How well do first-principles methods describe Sr2InTaO6 (Fm-3m)?

Volume
- calculated, rev-vdW-DF2: 13.87 Å³/atom
- calculated, PBE: 14.04 Å³/atom
- calculated, r2SCAN: 13.65 Å³/atom
- calculated, MACE-MPA-0 (machine-learned potential): 14.12 Å³/atom
- calculated, AM05: 13.67 Å³/atom
- calculated, LDA: 13.18 Å³/atom
- calculated, PET-OMAD-S (machine-learned potential): 13.58 Å³/atom
- calculated, PBEsol: 13.56 Å³/atom
- calculated, HSE06: 13.61 Å³/atom
- calculated, SevenNet-0 (machine-learned potential): 14.09 Å³/atom
- calculated, PET-OMat-S (machine-learned potential): 14.08 Å³/atom
- calculated, SCAN: 13.61 Å³/atom
- calculated, SevenNet-0+D3(BJ) (machine-learned potential): 13.85 Å³/atom
- lab: 13.84 Å³/atom (diffraction)

Lattice constant a
- calculated, PBEsol: 8.149 Å
- calculated, PBE: 8.252 Å
- calculated, HSE06: 8.166 Å
- calculated, r2SCAN: 8.188 Å
- lab: 8.212 Å (diffraction)